Computed values

Formula; Space group; System; Functional; Remark; Result; lab value
C₄O₂Te₄; #14; -; rVV10; without LO-TO splitting; top zone-centre optical mode 1610 1/cm; -
Ti₅Al₃; #140; -; PET-OMat-S (machine-learned potential); -; min. optical phonon freq. at Γ (imag. as negative) 50.64 1/cm; -
C₆H₄Br₂O₂S; #7; +2% biaxial strain parallel to (001), zero out-of-plane strain; r2SCAN+D3(BJ); -; "average nearest-neighbor distance 1.342 Å; minimum first-shell distance around S 1.724 Å; longest center-to-vertex distance in the S coordination polyhedron 1.724 Å"; -
CuAs₂O₆; #2; -; HSE; -; theoretical E_gap 3.85 eV; -
CoPt₄; #139; -; EAM (force field); -; "C44 89.15 GPa; isotropic Poisson ratio (VRH) 0.381; longitudinal sound speed in the polycrystalline material 4.275 km s⁻¹; shear sound speed (polycrystalline) 1.878 km s⁻¹; θD from elastic constants 260.8 K"; -
HgCd₃STe₃; #160; -; Stillinger-Weber (force field); -; bulk elastic modulus 47 GPa; -
Mg₂V₂O₇; #12; -; WC; doubtful: it includes the strain energy of another functional's geometry; formation energy per atom -2.60 eV per atom; Mg2V2O7 (phase not stated): formation enthalpy = -2836 kJ/mol (298 K)
SnSbO4; I-4m2; on the lattice of SnBiO4; LAK; -; N(E) within ~0.2 eV of EF 0.199 states/eV per atom; -
GaAl₄BP₆; #8; under uniaxial strain of +3% in the [010] direction; HSE; -; theoretical E_gap 1.75 eV; -
Sr₂IrO₄; #123; -3% biaxial strain parallel to (100); r²SCAN; -; "c-axis lattice parameter 3.290 Å; D_calc 6.527 g/cm^3; average nearest-neighbor distance 2.115 Å; minimum first-shell distance around Ir 1.910 Å; longest center-to-vertex distance in the Ir coordination polyhedron 1.910 Å; lattice strain perpendicular to the (100) planes 1.167 %"; -
PtCu3; Pm-3m; -1% biaxial strain in the (110) plane; HSE; doubtful; Fermi velocity averaged over the Fermi surface 8.248 10⁵ m/s; -
C5H8F4N2O; C2/c; at 1 GPa; PET-OMat-S+D3(BJ) (machine-learned potential); -; mean atomic volume 8.5 Å³ per atom; C5H8F4N2O (C2/c) at ambient pressure: volume = 9.04 Å³/atom (93 K, diffraction)
SnGe; Amm2; -1.5% uniaxial strain along [100], other dimensions held; GFN1-xTB (tight binding); -; "E_strain 1.751 meV/atom; uniaxial stress (tension positive) -1.802 GPa"; -
Fe₇Pb; #139; -; EAM (force field); -; bulk elastic modulus 141 GPa; -
Li₂CuAsS₄; #121; -; MS2; doubtful: it includes the strain energy of another functional's geometry; formation energy per atom -0.66 eV per atom; -
LuSbO₄; #88; -; GGA-PBEsol; -; me* 0.33 m_0; -